{"compound": "trigonal Ge₂Pb₅C₅", "space_group": "P3m1, #156", "system": "P = 1 GPa", "method": "optB88-vdW", "calculated band gap [eV]": 0.0}
{"compound": "monoclinic CdZn₂O₃", "space_group": "Cm, #8", "system": "[100]–[010] shear strain: +2.25%", "method": "DFT (r2SCAN)", "calculated band gap [eV]": 0.7}
{"compound": "trigonal Ti₂Se₂STe", "space_group": "P3m1, #156", "system": "P = 4 GPa", "method": "PBE+D3(BJ)", "change in volume [%]": -7.534}
{"compound": "orthorhombic tridymite (SiO2)", "space_group": "C2221", "method": "rigid-ion Morse (force field)", "volume [Å³ per atom]": 15, "experimental value": "volume 15.08 Å³/atom (diffraction)"}
{"compound": "SrSnBr4", "space_group": "P4/nmm", "system": "at 2 GPa", "method": "rVV10", "volume [Å³ per atom]": 29}
{"compound": "orthorhombic MnGeO₄", "space_group": "Cmmm, #65", "system": "(001)-plane biaxial strain: +2%", "method": "DFT (PBE)", "lattice constant a [Å]": 6.431, "lattice constant b [Å]": 6.474, "lattice constant c [Å]": 2.860, "density [g/cm³]": 5.343, "mean distance to the nearest neighbour [Å]": 1.891, "shortest distance from Ge to its first shell of neighbours [Å]": 1.891}
{"compound": "orthorhombic Cd₂Mg₂S₃Se", "space_group": "Pmm2, #25", "method": "MS2", "hole mass (harmonic mean over directions) [m_e]": 0.562}
{"compound": "SnSi3C2Ge2", "space_group": "Pmm2", "method": "GFN1-xTB (tight binding)", "remark": "without LO-TO splitting", "highest zone-center phonon [cm⁻¹]": 749}
{"compound": "monoclinic PbGeSi₁₀", "space_group": "Cm, #8", "method": "DFT (PBEsol)", "formation energy [eV per atom]": 0.1}
{"compound": "cubic CoTi", "space_group": "Pm3̄m, #221", "system": "same cell size and shape as CoAl", "method": "DFT (r2SCAN)", "remark": "doubtful", "largest spin moment on one atom [μB]": 1.176}
{"compound": "SiGe9", "space_group": "Imm2", "system": "-0.5% biaxial strain in the (100) plane", "method": "GFN1-xTB (tight binding)", "energy relative to the unstrained cell [meV/atom]": 0.490, "mean in-plane stress, positive in tension [GPa]": -0.652}
{"compound": "trigonal Co₂Al", "space_group": "P3̄m1, #164", "method": "EAM (force field)", "lowest optical phonon at the zone centre (negative if imaginary) [cm⁻¹]": 105.2}
{"compound": "rhombohedral Sn₂SiC", "space_group": "R3m, #160", "method": "MACE-MPA-0 (machine-learned potential)", "formation energy [eV per atom]": 0.5}
{"compound": "rutile (TiO₂)", "system": "+2.4% biaxial strain in (001), no Poisson relaxation", "method": "GW (G0W0 from PBEsol)", "calculated smallest direct gap [eV]": 3.292, "experimental value": "unstrained TiO2 (rutile, P42/mnm): smallest direct gap 3.2 eV"}
{"compound": "orthorhombic LiGeNO", "space_group": "Pca2₁, #29", "method": "DFT (PBEsol)", "density [g/cm³]": 4.174, "mean distance to the nearest neighbour [Å]": 1.812, "lattice constant a [Å]": 5.405, "lattice constant b [Å]": 6.466, "lattice constant c [Å]": 4.989, "mean distance from the Ge site to its 4 nearest neighbours [Å]": 1.836}
{"compound": "tetragonal LuNbO₄", "space_group": "P4̄m2, #115", "method": "DFT (PBEsol)", "remark": "without LO-TO splitting", "highest zone-center phonon [cm⁻¹]": 656}
{"compound": "hexagonal Zr₂PbO₃", "space_group": "P6̄m2, #187", "system": "P = 9 GPa", "method": "DFT (PBEsol)", "change in volume [%]": -7.904}
{"compound": "monoclinic Ni₄SiGe₃", "space_group": "Pm, #6", "system": "(010)-plane biaxial strain: +0.8%", "method": "optB88-vdW", "density of states within about 0.2 eV of the Fermi level [states/eV per atom]": 0.331}
{"compound": "tetragonal Hf₃ZrO₈", "space_group": "P4̄2m, #111", "system": "(001)-plane biaxial strain: -1.5%", "method": "DFT (r2SCAN)", "strain normal to the (001) plane [%]": 0.723}
{"compound": "rhombohedral Mn₂P₂S₃Se₃", "space_group": "R3, #146", "system": "(0001)-plane biaxial strain: +0.5%", "method": "rev-vdW-DF2", "magnetic moment [μB per atom]": 0.0}
{"compound": "orthorhombic Ta₅VC₆", "space_group": "Pmmm, #47", "method": "r²SCAN+rVV10", "calculated band gap [eV]": 0.0}
{"compound": "rhombohedral ZnMnSeTe", "space_group": "R3̄m, #166", "method": "PET-OMat-S (machine-learned potential)", "bulk modulus [GPa]": 56}
{"compound": "hexagonal SrPtSb", "space_group": "P6̄m2, #187", "system": "same cell size and shape as BaPtSb", "method": "DFT (PBE)", "lowest optical phonon at the zone centre (negative if imaginary) [cm⁻¹]": 51.29}
{"compound": "tetragonal Bi₂CrIrO₆", "space_group": "P4mm, #99", "method": "DFT (PBEsol)", "largest spin moment on one atom [μB]": 2.624}